Y$_2$SbTe (P4/mmm) was studied in PET-OMAD-S (machine-learned potential) (remark: without LO-TO splitting), where its top optical phonon equals 181 cm-1.
Within r2SCAN, RhAg$_4$ (I4/m) (+2.4% strain along the [001] axis, no transverse cell relaxation) (remark: without LO-TO splitting) is found to have a top optical phonon of 163 cm-1.
MgBeSn$_2$P$_2$As$_2$ (P1) (+3% equibiaxial strain in (001), other strain components zero) was studied in r2SCAN (remark: without LO-TO splitting), where its top optical phonon equals 463 cm-1.
Hf$_2$RuN (Immm) was studied in r2SCAN (remark: without LO-TO splitting), where its top optical phonon equals 675 cm-1.
Within HSE06+D3, TiAs$_2$O$_6$F$_2$ (P$\bar{3}$) (lattice fixed to that of TiP$_2$O$_6$F$_2$) (remark: without LO-TO splitting) is found to have a top optical phonon of 1014 cm-1.
LaPdZn$_2$Si (I4mm) was studied in MACE-MPA-0 (machine-learned potential) (remark: without LO-TO splitting), where its top optical phonon equals 283 cm-1.
As measured, Si0.5Ge0.5 (diamond-type random alloy, Fd-3m) has a highest zone-centre phonon of 490 cm⁻¹ (film, 300 K, Raman scattering). zinc-blende SiGe (F-43m) (at 6 GPa) was studied in PBEsol (remark: without LO-TO splitting), where its top optical phonon equals 433 cm-1.
Within r2SCAN, Al5As3Sb2 (Imm2) (+1% biaxial strain in the (001) plane) (remark: without LO-TO splitting) is found to have a top optical phonon of 353 cm-1.
Within r2SCAN, SrMgAu$_2$Al$_2$ (P$\bar{3}$m1) (remark: without LO-TO splitting) is found to have a top optical phonon of 306 cm-1.
Within PBEsol, CaGe4O9 (C2) (-0.5% biaxial strain in the (010) plane) (remark: without LO-TO splitting) is found to have a top optical phonon of 869 cm-1.
Ti$_3$Au (P4/mmm) (lattice fixed to that of Ti$_3$Cu) was studied in HSE06 (remark: without LO-TO splitting), where its top optical phonon equals 307 cm-1.
VGaF$_6$ (R$\bar{3}$) (+2.25% equibiaxial strain in (0001)) was studied in HSE06 (remark: without LO-TO splitting), where its top optical phonon equals 672 cm-1.